[GGA-PBEsol] Sr3YAu4Al4 intermetallic (Pm): volume = 22 Å³/atom
[HSE] Sc2TaC2 (scandium tantalum carbide) (C2/c): volume = 14 Å³/atom
[mBEEF] RbNdO2 (rubidium neodymium oxide) (R-3m): volume = 19 Å³/atom [observed: volume 18.70 Å³/atom (diffraction)]
[r2SCAN+D3(BJ)] BaSnO2 (barium tin oxide) (Pmmn): volume = 24 Å³/atom